DFT results

1. pyrite-type ruthenium disulfide: r2SCAN meta-GGA K_0 183 GPa
2. InN (indium nitride): GGA-PBEsol K_0 136 GPa [experimental value: bulk modulus 139 GPa (wurtzite, from measured elastic constants)]
3. SnGe2Si3N8 (space group Pm): PET-OMat-S (machine-learned potential) K_0 152 GPa
4. In2Al2P3As (space group Pm): r²SCAN+rVV10 K_0 77 GPa
5. ZrTi2PdSi4 (space group No. 6): PET-OMat-S (machine-learned potential) K_0 134 GPa
6. Fe3Co6InAl2 (space group No. 71): MACE-MPA-0 (machine-learned potential) K_0 202 GPa
7. Au3Ga (space group No. 221): GGA-PBE K_0 122 GPa
8. ordered MoS0.5Se0.75Te0.75 (space group No. 156): rVV10 K_0 47 GPa
9. CoMg2 (space group P-3m1): PET-OMat-S (machine-learned potential) K_0 55 GPa
10. TiHfCN (space group No. 123): PET-MAD-S 1.6 (machine-learned potential) K_0 228 GPa
11. cubic barium stannate, started as Pm-3m: rigid-ion Morse (force field) K_0 154 GPa [experimental value: bulk modulus 178 GPa (cubic perovskite, powder, high-pressure x-ray diffraction)]
12. ordered Sr0.5Ca0.5NbO3 (space group No. 225): MACE-MPA-0 (machine-learned potential) K_0 182 GPa
13. HfSSe (space group No. 12): PBE+D3(BJ) K_0 37 GPa
14. HfS2 (hafnium disulfide) (space group No. 186): PBE+D3(BJ) K_0 40 GPa [experimental value: HfS2 (P-3m1): bulk modulus 31.9 GPa]
15. ordered W0.5Mo0.5N (space group No. 156): GGA-PBEsol K_0 301 GPa
16. ordered Al0.5Ga0.5P (space group No. 123): SevenNet-l3i5 (machine-learned potential) K_0 93 GPa
17. ZrN (zirconium nitride) (space group No. 194): MACE-MPA-0 (machine-learned potential) K_0 226 GPa [experimental value: ZrN (Fm-3m): bulk modulus 248 GPa]
18. ordered Hg0.5Cd0.5S (space group No. 186): PET-OMAD-S (machine-learned potential) K_0 60 GPa
19. beta-tin germanium (space group No. 141): GGA-PBEsol K_0 79 GPa [experimental value: Ge (4-coordinated, Fd-3m): bulk modulus 75 GPa]
20. 2H-WTe2 (space group P63/mmc): optB88-vdW K_0 39 GPa
21. AuBiIn (space group No. 216): PET-OMAD-S (machine-learned potential) K_0 69 GPa
22. ZrSSe (space group No. 156): rev-vdW-DF2 K_0 37 GPa
23. W (space group Im-3m): GFN1-xTB (tight binding) K_0 285 GPa [experimental value: bulk modulus 310 GPa (bcc)]
24. PbSrHf2O6 (space group P4/mmm): MACE-MPA-0 (machine-learned potential) K_0 168 GPa
25. In4Al2P5Sb (space group No. 6): PET-OMAD-S (machine-learned potential) K_0 64 GPa
26. WVN2 (space group No. 25): PET-OMAD-S (machine-learned potential) K_0 337 GPa
27. Li2NbBiO6 (space group R-3): GGA-PBE K_0 119 GPa
28. AlB3N2P2 (space group No. 160): GFN1-xTB (tight binding) K_0 173 GPa
29. La2CoSiO6 (space group P4/mmm): MACE-MPA-0 (machine-learned potential) K_0 162 GPa
30. CaMg2Sb2 (space group No. 164): WC K_0 42 GPa
31. Ru3Sb (space group Pm-3m): GGA-PBE K_0 225 GPa
32. ordered Hg0.5Mg0.5Se0.5Te0.5 (space group No. 160): GGA-PBE K_0 36 GPa